Computed values

Task: estimate the WC result for ScInPo2 in P-3m1.
Answer: lowest optical phonon frequency at Γ (imaginary shown as negative) 51.69 cm^-1

Task: estimate the r²SCAN result for Ni2Cu5 in R-3m.
Answer: magnetic moment per atom 0.17 μB/atom

Task: estimate the HSE result for Bi2O2Te in I4/mmm (-0.5% uniaxial strain along [110]).
Answer: unit-cell parameter a 3.964 Å, lattice constant c 12.73 Å, crystallographic density Dx 9.591 g cm⁻³, nearest-neighbor distance averaged over all atoms 2.546 Å, shortest O–X distance (X in the first shell) 2.330 Å and longest O–neighbour distance in the first coordination sphere 2.330 Å
Measurements on unstrained Bi2O2Te (tetragonal layered, I4/mmm) find a = 3.98, c = 12.7 Å.

Task: estimate the PET-OMat-S+D3(BJ) (machine-learned potential) result for C8H8Br4 in P2_1/c.
Answer: volume 13.1 Å3/atom
As measured, it has a volume of 13.40 Å³/atom (173 K, diffraction).

Task: estimate the r²SCAN result for ZrAuIn in P-42m.
Answer: electronic density of states near the Fermi level (within about 0.4 eV) 0.516 states/eV per atom and total-energy difference E − E(ordered F-43m) 253.7 meV/atom

Task: estimate the BEEF-vdW result for NiCo4Ge2 in R-3m (+1.5% biaxial strain in the (0001) plane, other dimensions held).
Answer: calculated energy band gap 0.00 eV

Task: estimate the r²SCAN result for V2Co in I4/mcm.
Answer: volume 12.4 Å3/atom

Task: estimate the TM result for Mn4Fe3Ni in Fmmm.
Answer: calculated energy band gap 0.00 eV

Q: What does r²SCAN give for CoNi5Ge3 in Amm2 (remark: doubtful)?
A: The enthalpy of formation is -0.20 eV/atom.

Task: estimate the DFT-LDA result for Sr2HfPt4Ga3 in P-4m2.
Answer: volume 19.3 Å3/atom

Q: What does PBE+U give for LiMn3Zn2O8 in C2/c?
A: The enthalpy of formation is -1.96 eV/atom.

Q: What does r²SCAN give for ScPt3Ge in P4mm (on the lattice of YPt3Ge)?
A: The nearest-neighbor distance averaged over all atoms is 2.500 Å and the mean distance d_avg of the 12 nearest atoms from the Sc site is 3.110 Å.